Simulation summary

compound, space group, system, theory, remark, result, observed
Ru2GaP, "P4/mmm, no. 123", "neutral gallium vacancy, 32-atom cell, from the pure elements", r²SCAN+SOC, doubtful: it includes the strain energy of another functional's geometry, E_f 1.25 eV, -
In7PAsSb5, "P1, no. 1", "substitutional bismuth on the antimony site (site 4 of 5), 1 in 10", r²SCAN+rVV10, -, substitutional energy 0.38 eV, -
rhombohedral BiFeO3, R3c, -, r²SCAN+rVV10, -, maximum local spin moment 3.874 μ_B, "ordered moment 4.11 μB (rhombohedrally distorted perovskite, single crystal, for Fe)"
CsIn3, "F222, no. 22", "substitutional gallium on the indium site (6-fold site), 1 in 18", r2SCAN, -, "lattice parameter a 10.01 angstrom; b-axis length 10.03 angstrom; c lattice constant 16.89 angstrom; doped-site bond distance d_avg, averaged over the 6 nearest neighbours 2.963 angstrom; lattice volume change on a per-atom basis -1.332 %", -
La3Ni3Ge2, Cmcm, "(110) surface, 7.8 Å film", r2SCAN, -, work function Φ 2.85 eV, -
Ba2Pb2HfZr3O12, "P-4m2, no. 115", -, PBEsol, doubtful: the cell and its end members may not have kept one structure, formation energy referenced to the Fm-3m phases of BaPbHf2O6 and BaPbZr2O6 -0.045 meV per atom, -
(010) LaYCo2 surface, "Amm2, no. 38", 6.0 Å film, PET-OMat-S (machine-learned potential), -, surface energy per unit area 1.08 J m⁻², -
CoCu2Al8, C2/m, "(001) surface, 9.9 Å film", HSEsol, doubtful: it includes the strain energy of another functional's geometry, surface energy per unit area 1.16 J m⁻², -
(100) Ti2In3 surface, "P4/m, no. 83", 10.1 Å film, r2SCAN, -, work function Φ 4.12 eV, -
(11-20) V3CoNi2Si3 surface, "P3m1, no. 156", 5.6 Å film, MACE-MPA-0 (machine-learned potential), -, surface energy per unit area 1.38 J m⁻², -
CaNiGa2, Cmcm, "(001) surface, 17.2 Å film", optPBE-vdW, -, density of states within about 0.2 eV of the Fermi energy 0.513 states/eV per atom, -
BaPdSn, "P2_13, no. 198", -, PBEsol, -, Hill-averaged Poisson ratio 0.365; longitudinal sound speed in the polycrystalline material 3.251 km/s; polycrystalline shear wave velocity 1.499 km/s; Debye characteristic temperature from elastic data 162.6 K, -
LiGeBiTe3, "P3m1, no. 156", -, vdW-DF3-opt2, doubtful: it includes the strain energy of another functional's geometry, formation energy per atom -0.37 eV/atom, -
Ta2Cr3Mn, Cmmm, -, PET-OMat-S (machine-learned potential), -, incompressibility 132 GPa, -
(100) InSnBi surface, "I4mm, no. 107", 5.4 Å film, PBEsol, -, computed electronic band gap 0.00 eV, -
Ti3FeIr2, "P4/mmm, no. 123", "substitutional magnesium on the titanium site (13-fold site), 16.7% Mg", r2SCAN, -, "lattice parameter a 2.978 angstrom; c lattice constant 9.556 angstrom; doped-site bond distance d_avg, averaged over the 13 nearest neighbours 2.769 angstrom; lattice volume change on a per-atom basis -0.341 %", -
Hf2ZrTiO8, "Pm, no. 6", "substitutional nitrogen on the oxygen site (site 7 of 8), 12.5% N", PBEsol+U, -, net spin magnetic moment per cell 1 μ_B; maximum local spin moment 0.397 μ_B, -
(10-11) IrRh2In4 surface, "R-3m, no. 166", 7.7 Å film, HSE06, doubtful: it includes the strain energy of another functional's geometry, surface energy per unit area 1.37 J m⁻², -
LiVN2, "I-42d, no. 122", "substitutional mercury on the lithium site, 1 in 8", r²SCAN+D3(BJ)-ATM, -, substitutional energy 3.53 eV, -
(010) Au5Zn2Al2 surface, "C2/m, no. 12", 6.5 Å film, PBEsol, -, work function Φ 4.72 eV, -
(0001) Ni2ZnAl2 surface, "P-3m1, no. 164", 14.6 Å film, LDA, -, density of states within about 0.2 eV of the Fermi energy 0.476 states/eV per atom, -
Ge4Si3, I-4m2, -, GFN1-xTB (tight binding), -, computed E_gap (HOMO-LUMO) 0.120 eV, -
Sr2Ga3, "Cmcm, no. 63", "neutral strontium vacancy (7-fold site), 50-atom cell", r2SCAN, -, average displacement of first-nearest-neighbor atoms away from the defect site 0.068 angstrom; maximum host-atom displacement 0.196 angstrom, -
Ti4MnBi2, I4/mcm, "(101) surface, 8.9 Å film", PBEsol, -, computed electronic band gap 0.00 eV, "bulk Ti4MnBi2 (I4/mcm): band gap 0 eV (a metal, no gap)"
TiNbNi2Si4, "P4mm, no. 99", "neutral niobium vacancy, 32-atom cell", TM, -, density of states within about 0.4 eV of the Fermi energy 0.620 states/eV per atom, -
Mg3CdS4, P-43m, -, PET-OMat-S (machine-learned potential), -, VRH shear modulus G 18.74 GPa; polycrystalline Young's modulus (Hill) 50.36 GPa; formation energy referenced to the F-43m phases of CdS and MgS 1.084 meV per atom; Hill-averaged Poisson ratio 0.343; longitudinal sound speed in the polycrystalline material 5.364 km/s; polycrystalline shear wave velocity 2.619 km/s, -
NiCl2, "P6_3mc, no. 186", "substitutional tellurium on the chlorine site (site 2 of 2), 1 in 16", r²SCAN+rVV10, -, computed largest energy gap near the Fermi level 0.385 eV; computed E_gap (HOMO-LUMO) 0.000 eV, "undoped NiCl2 (R-3m): band gap 4.7 eV (single crystal, 100 K, photoconductivity)"
WMoTe4, -, sheet, vdW-DF3-opt2, -, EA 4.03 eV, -
(110) Cs2RbGaF6 surface, "Fm-3m, no. 225", 6.5 Å film, PBEsol, -, surface energy per unit area 0.28 J m⁻², -
Sr3Sn2O7, Cmcm, "In substituting for Sr (5-fold site), 1 in 6", HSE06, doubtful, net spin magnetic moment per cell 0.000 μ_B; maximum local spin moment 0.000 μ_B, -
(10-10) NiAs-type MgSe surface, "P6_3/mmc, no. 194", 10.0 Å film, PBEsol, -, computed electronic band gap 2.06 eV, "bulk MgSe (zinc blende, F-43m): band gap 4.05 eV (300 K)"
Cs2PbSn2Te4, C2/m, "(010) surface, 4.4 Å film", r2SCAN, -, computed electronic band gap 1.03 eV, -